Within r²SCAN, hexagonal HfZr (space group P-6m2) (+3% (0001) biaxial strain) is found to have a volume of 24 Å3/atom.
Within GGA-PBE, rhombohedral Li2Cr3NbO8 (space group R-3m) (remark: not the ground state) is found to have a volume of 11 Å3/atom.
orthorhombic Sc2InAl2N5 (space group Immm) was studied in GGA-PBEsol, where its minimum optical phonon frequency ω_min at the Γ point (imaginary modes negative) equals -120.2 cm-1.
Within TPSS, orthorhombic CuInClBr (space group Amm2) (remark: doubtful) is found to have an orientationally averaged effective hole mass (harmonic average) of 0.952 mₑ.
Within GGA-PBE, rhombohedral InBAsSb (space group R3m) is found to have a ρ_calc of 5.621 g/cm3, a mean distance to the closest neighbouring atom of 2.296 angstrom, a unit-cell edge length a of 4.027 angstrom, a lattice parameter c of 20.34 angstrom and an average distance from the B site to its 4 nearest neighbors of 2.345 angstrom.
beta-Ag2Te (space group P21/c) (-1.5% biaxial strain in the (010) plane) was studied in r²SCAN, where its E_strained − E_unstrained equals 3.330 meV per atom and its mean in-plane stress (negative in compression) equals -1.564 GPa.
orthorhombic Hf2ZrNbO8 (space group Pmm2) (+1.5% [100] uniaxial strain, lateral dimensions fixed) was studied in LDA, where its calculated electronic band gap equals 0.0 eV.
As measured, Pt3Ga (P4/mbm) has a volume of 14.76 Å³/atom (diffraction). Within GGA-PBEsol, L12 Pt3Ga is found to have a volume of 15 Å3/atom.
orthorhombic AuGa3 (space group Amm2) was studied in optB86b-vdW, where its DOS within ~0.2 eV of EF equals 0.362 states/eV per atom and its average vF equals 10.34 10⁵ m/s.
tetragonal CaSrSn2O6 (space group I-42m) was studied in GGA-PBE, where its minimum optical phonon frequency ω_min at the Γ point (imaginary modes negative) equals -141.6 cm-1.
Within CHGNet 0.3.0 (machine-learned potential), Cs2KInI6 (space group Fm-3m) is found to have a volume of 51 Å3/atom.
tetragonal Cu3MnSb2 (space group P4mm) was studied in MACE-MPA-0 (machine-learned potential), where its volume equals 17 Å3/atom.
Within PET-MAD-S 1.6 (machine-learned potential), cubic perovskite SrHfO3 is found to have a volume of 14 Å3/atom.
Within r²SCAN, tetragonal YH2F (space group P4/mmm) is found to have a me* of 0.75 mₑ.
TiCl2 (space group Fm-3m) was studied in r2SCAN+rVV10, where its magnetic moment per atom equals 0.7 μB per atom.
In the lab, GaAs0.6P0.4 (alloy, F-43m) shows a band gap of 1.91 eV (300 K). rhombohedral Ga5P2As3 (space group R3m) was studied in GGA-PBEsol, where its calculated smallest valence-to-conduction band gap at the same k-point equals 0.838 eV.